At the a thermal average over PBEsol's bands (fitted to HSE06's) level, thortveitite (scandium disilicate) (carriers: holes) shows a hole transport effective mass m*$_σ$ from HSE06 bands of 3.703 mₑ. At the r²SCAN+D4 level, ScZrTe6 (space group Pm) shows a V/N of 30 Å^3/atom. According to r²SCAN+rVV10, a (2 0 1)-oriented surface of Sr$_2$HfSe$_4$ (space group Pbam) has an ionization potential (IP) of 4.8 eV. According to DFT (r2SCAN), CdIn$_2$S$_4$ (cadmium indium sulfide) (space group P$\bar{4}$2m) has a K$_0$ of 38 GPa. Experiment gives CdIn2S4 (Fd-3m) a bulk modulus of 78 GPa (powder, high-pressure X-ray diffraction). According to optB86b-vdW, PtO2 (space group R-3m) has a ρ of 10.29 g cm⁻³. Experimentally, PtO2 (phase not stated) has a density of 10200 kg/m³ (298 K). At the DFT (r2SCAN) level, Mg$_2$CdV$_2$O$_8$ (space group Cmce) shows a κ$_{lat}$ along the a axis at 300 K from the phonon Boltzmann equation in r2SCAN of 3.99 W/m-K, a lattice thermal cond. κ$_{latt}$ ∥ b (T = 300 K, r2SCAN, Boltzmann eq.) of 3.73 W/m-K, a κ$_{ph}$ ∥ c (300 K, BTE, r2SCAN) of 4.51 W/m-K, a phonon mean-free-path at a normalised accumulated thermal conductivity of 0.5 at 300 K (Peierls–Boltzmann equation, r²SCAN) of 30.5 nm, a r2SCAN-BTE orientationally averaged lattice thermal conductivity at 300 K in the isotopically pure limit of 4.11 W/m-K and a Γ$_{4ph}$/Γ$_{total}$ of heat-carrying phonons at 300 K (r2SCAN, BTE) of 5.8 %. According to BSE on r²SCAN, (SF$_3$)(BF$_4$) (trifluorosulfonium tetrafluoroborate) (space group P2$_1$3) (element: S) has a Bethe-Salpeter exciton binding energy E$_b$ of the first S 1s absorption peak of 8.3 eV and a S K-edge linear dichroism of 0.00 Mb. According to DFT (r2SCAN), a (2 1 0)-oriented surface of RhCuSi (space group Pnma) has a γ$_{surf}$ of 1.6 J m⁻². At the r²SCAN+rVV10 level, Ag2GeO3 (space group P42/n) shows a net magnetic moment μ of 0.0 Bohr magnetons per atom. According to DFT-PBEsol, the (331) surface of TiNbRu2 (space group Fm-3m) has a WF of 4.1 eV. At the r²SCAN+rVV10 level, Bi$_2$Nb$_3$Te$_5$ (space group I$\bar{4}$3m) shows a formation enthalpy of -0.4 eV atom⁻¹. According to r²SCAN+rVV10, a (2 0 1)-oriented surface of Cs$_2$CdGeTe$_4$ (space group C2/c) (remark: perhaps lowered by a distortion) has a γ$_{surf}$ of 0.3 J m⁻². According to r²SCAN, from the Fermi surface, Cu$_9$Au$_5$ (space group R$\bar{3}$m) has a ⟨ω$_p$⟩ of 6.79 eV. According to r²SCAN's harmonic phonons, and in part a learned potential's expansion of a structure that it relaxed and DFT didn't, double perovskite Sr$_2$CdTeO$_6$ has a zero-point renormalisation (ZPR) of the bandgap using r2SCAN phonons of -479 meV, a band gap renormalization at 300 K relative to the static lattice (r2SCAN phonons) of -643 meV and a signed slope of the band gap versus temperature near 300 K of -0.950 meV/K. At the r²SCAN+rVV10 level, a (0001)-oriented surface of Ge$_3$W$_4$Te$_8$I$_6$ (space group P312) shows a γ$_{surf}$ of 0.1 J m⁻². According to DFT (r2SCAN), a (0 0 1)-oriented surface of MnSnN$_2$ (space group Pna2$_1$) has a γ$_{surf}$ of 1.2 J m⁻². At the DFT (r2SCAN) level, InGaP$_2$ (space group Pna2$_1$) shows a formation enthalpy of -0.4 eV atom⁻¹. At the AMSET without the carriers' screening of phonons (r²SCAN's bands fitted to HSE06's, with spin-orbit coupling) level, ScAsTe3 (space group Pnma) (temperature: 600, bands: hse06, carriers: holes, doping: 19) shows an AMSET-predicted Seebeck coefficient α at n$_h$ = 10¹⁹ cm⁻³ and T = 600 K of 380 μV/K, a peak thermoelectric power factor (PF) for holes calculated with AMSET at 600 K of 9.1 μW/(cm K²), a peak thermoelectric power factor (PF) for holes along the most favorable axis calculated with AMSET at 600 K of 34.3 μW/(cm K²), a ratio of the maximum p-type power factor along the best axis to the worst-axis power factor at the same carrier concentration (AMSET, 600 K) of 1000 and a maximum p-type thermoelectric figure of merit at 600 K (assumed κ$_L$) of 0.32. According to r²SCAN+U, CaNb$_2$O$_6$ (calcium metaniobate) (space group P$\bar{3}$) has a net magnetic moment μ of 0.0 Bohr magnetons per atom. According to rev-vdW-DF2, NH4MgF3 (space group P-4m2) has a net magnetic moment μ of 0.0 Bohr magnetons per atom. At the DFT (r2SCAN) level, LiYMgF$_6$ (space group P312) shows a K$_0$ of 81 GPa. According to r²SCAN+rVV10, La4PtSe3 (space group Cmmm) has a formation enthalpy of -2.0 eV atom⁻¹. According to phonons at Γ and the response to a field (r²SCAN), YAuTe$_2$ (space group P$\bar{4}$2$_1$m) (temperature: 600, bands: hse06, carriers: holes, doping: 19) has an ε$_{static}$ as supplied to AMSET of 19.4 and an effective polar optical phonon energy ħω_po of 19 meV. At the DFT (r2SCAN) level, NaPb$_2$LaSnSe$_5$ (space group Cm) shows a ρ of 6.24 g cm⁻³ and a cohesive energy (E$_{coh}$) of 3.81 eV atom⁻¹. According to Boltzmann equation in r²SCAN+rVV10, with Ga's mass set to 27, GaAl$_4$As$_5$ (space group Cmc2$_1$) (temperature: 300, mass of: Ga, mass: 27.0) has a coherence fraction κ$_C$/(κ$_P$ + κ$_C$) at 300 K from r2SCAN BTE calculations with one element's mass modified of 1.14 %, a r2SCAN BTE 4ph share of heat-carrying phonon scattering at T = 300 K with mass substitution on one element of 17.3 %, a κ-weighted median phonon MFP at 300 K with mass substitution on one element (Boltzmann transport, r2SCAN meta-GGA) of 321.6 nm, a κ$_{ph}$,a (300 K, r2SCAN BTE, modified mass for one atomic species) of 55.07 W/m-K, a phonon thermal conductivity along the b axis at T = 300 K from r²SCAN Boltzmann transport calculations with the mass of one atomic species modified of 67.65 W/m-K and a r²SCAN Boltzmann transport lattice thermal conductivity κ$_{lat}$ along c at 300 K with an artificial mass for one element of 66.92 W/m-K. At the hybrid DFT (HSE06) level, Ge$_{10}$Te$_3$ (space group Im$\bar{3}$) shows a calculated bandgap energy of 0.7 eV. According to DFT (r2SCAN), Cu$_3$GeO$_4$ (space group C2/m) has a K$_0$ of 133 GPa. At the hybrid DFT (HSE06) level, Cs$_2$AuIn$_3$Te$_6$ (space group C2/c) shows a calculated minimum direct band gap of 1.70 eV and a calculated band gap in the presence of spin-orbit coupling of 1.47 eV. According to DFT (r2SCAN), ScTi$_2$N$_3$ (space group C2/m) has a net magnetic moment μ of 0.0 Bohr magnetons per atom. At the r²SCAN+rVV10 level, IrPdPt (space group P4/nmm) shows a V/N of 15 Å^3/atom. According to DFT (r2SCAN), a (3 1 $\bar{1}$)-oriented surface of Ag$_3$IO$_6$ (space group C2/m) has a γ$_{surf}$ of 0.6 J m⁻². According to DFT (r2SCAN), YAgGa$_6$ (space group P4/mmm) has a formation enthalpy of -0.2 eV atom⁻¹.